First-principles data

According to r2SCAN meta-GGA, V$_3$Te in Pm-3n, #223 (remark: without LO-TO splitting) has a highest zone-center phonon frequency of 281 cm-1.

According to r2SCAN+U, Ga$_2$CrSbO$_8$ in Cmmm, #65 (remark: without LO-TO splitting) has a highest zone-center phonon frequency of 815 cm-1.

According to r2SCAN+U, NiAs$_2$O$_4$ in P4$_2$/mbc, #135 (remark: without LO-TO splitting) has a highest zone-center phonon frequency of 826 cm-1.

According to r2SCAN meta-GGA, CuGeAsS in R3m, #160 (remark: without LO-TO splitting) has a highest zone-center phonon frequency of 379 cm-1.

According to r2SCAN+rVV10, 2H-molybdenum sulfide selenide (remark: without LO-TO splitting) has a highest zone-center phonon frequency of 442 cm-1. In the lab, MoSeS (Janus 2H-type monolayer, P3m1) shows a highest zone-centre phonon of 441 cm⁻¹ (monolayer, 298 K, Raman).

At the r2SCAN+U level, Mn2P3O10 in P21/m (remark: has imaginary modes; without LO-TO splitting) shows a highest zone-center phonon frequency of 1196 cm-1.

According to r2SCAN meta-GGA, Rb2Mo(IO3)6 in R-3 (remark: has imaginary modes; without LO-TO splitting) has a highest zone-center phonon frequency of 811 cm-1.

According to r2SCAN+rVV10, GaGeSe in R-3m, #166 (remark: without LO-TO splitting) has a highest zone-center phonon frequency of 308 cm-1.